crystal  space group  case  method  remark  result  experiment
Cd$_6$S$_2$SeTe$_3$  No. 8  -  r2SCAN50  doubtful: it includes the strain energy of another functional's geometry  E$_{mix}$ (ref. Cd$_6$S$_5$Se and Cd$_6$Te$_5$Se, both P31m) 18.97 meV/atom  -
Hf$_4$NiZn  No. 65  -  r²SCAN  -  volume 18.6 Å^3/atom  -
Cl$_3$Ti  No. 148  at 3 GPa  HSE06+D3(BJ)  -  volume 21.0 Å^3/atom  Cl3Ti (R-3) at ambient pressure: volume 24.04 Å³/atom (diffraction)
B2 RhAl  Pm-3m  -  HSE  -  volume 13.1 Å^3/atom  -
stannite-type CdCu$_2$SnTe$_4$  -  -1.6% uniaxial deformation along [001]  GGA-PBEsol  without LO-TO splitting  top zone-centre optical mode 185 cm^-1  unstrained CdCu2SnTe4 (I-42m): highest zone-centre phonon 196 cm⁻¹ (powder, Raman)
Ag$_4$CaSr$_5$Zn$_2$  No. 12  at 2 GPa  r²SCAN  -  volume 27.1 Å^3/atom  -
CuGaNi$_2$  No. 123  [110], [001] shear strain component = +6.75%  r2SCAN+SOC  -  computed band gap 0.00 eV  -
BrI  No. 14  at 3 GPa  r2SCAN+D3(BJ)  -  volume 31.8 Å^3/atom  -
Hg$_4$Se$_5$TeZn$_2$  No. 156  -  PET-OMAD-S (machine-learned potential)  -  C44 14.14 GPa; Voigt-Reuss-Hill Poisson ratio ν$_{VRH}$ 0.365; longitudinal sound speed in the polycrystalline material 3.091 km s⁻¹; S-wave velocity of the polycrystalline material 1.426 km s⁻¹; Debye temperature from elastic constants 158.5 K  -
Hf$_3$ScZr$_2$  No. 189  -  DFT-LDA  doubtful: it includes the strain energy of another functional's geometry  ΔH$_f$ 0.01 eV atom⁻¹  -
Pb3GeS4  R-3m  -  r²SCAN  -  computed smallest direct gap 0.479 eV  -
MgSe$_2$Te$_2$Zn$_3$  No. 156  at 8 GPa  PBEsol+U+D3(BJ)+SOC  without LO-TO splitting  top zone-centre optical mode 377 cm^-1  -
K$_2$O$_6$RuTi  No. 225  -  SevenNet-0 (machine-learned potential)  -  volume 12.2 Å^3/atom  -
AgAl$_2$LiS$_4$  No. 82  -  HSEsol  -  volume 20.0 Å^3/atom  -
Al$_4$Ru  No. 187  keeping the AgAl$_4$ lattice  GGA-PBEsol  -  ρ(300 K) 10.4 μΩ·cm  -
C  Fd-3m  -1.2% uniaxial strain along [111]  PET-OMat-S (machine-learned potential)  -  volume 5.6 Å^3/atom  unstrained C (Fd-3m): volume 5.67 Å³/atom (313 K, diffraction)
IrPt$_2$Ti  No. 123  -  HSE  -  average DOS within approximately ±0.4 eV of the Fermi level 0.412 states/eV per atom  -
Ge$_2$W  No. 139  +0.75% uniaxial deformation along [100]  BEEF-vdW  -  average DOS within approximately ±0.2 eV of the Fermi level 0.303 states/eV per atom; average electron speed at the Fermi level 4.415 10⁵ m/s; energy difference ΔE with respect to the unstrained lattice 0.624 meV/atom; σ (uniaxial, tension positive) 1.927 GPa  -
HgPb$_3$S$_4$  No. 215  -  r²SCAN  -  largest normal-mode wavenumber at the simulation cell's Brillouin-zone center 252.3 cm^-1  -
Ag$_2$Bi$_2$K$_3$Rb  No. 6  -  r2SCAN+rVV10  -  conduction-band effective mass 0.19 m_e  -
BaO$_8$TiV$_2$  No. 164  -  PET-OMat-S (machine-learned potential)  -  C44 27.01 GPa; Voigt-Reuss-Hill Poisson ratio ν$_{VRH}$ 0.302; longitudinal sound speed in the polycrystalline material 5.501 km s⁻¹; S-wave velocity of the polycrystalline material 2.929 km s⁻¹; Debye temperature from elastic constants 384.1 K  -
Au$_2$HfMg  No. 225  -  GGA-PBEsol  -  ΔH$_f$ -0.60 eV atom⁻¹  -
AsAuC$_2$Ta$_4$  No. 187  -  SCAN  -  volume 14.3 Å^3/atom  -
Cl$_4$SW  No. 2  -  r2SCAN+D3(BJ)  -  longest S bond length in the first coordination shell 2.082 angstrom  -